Computed values

compound & space group & lab value & theory & result \\
\hline
Sn$_2$S$_2$SeTe & P3m1 & - & PBE+D3(BJ) & elastic stiffness coefficient c$_{33}$ 32.03 GPa; elastic stiffness coefficient c$_{44}$ 12.73 GPa; ν (Hill average) 0.299 \\
B3 AlAs & - & volume 22.67 Å³/atom (diffraction) & GFN1-xTB (tight binding) & cell volume per atom 21.7 Å³ per atom \\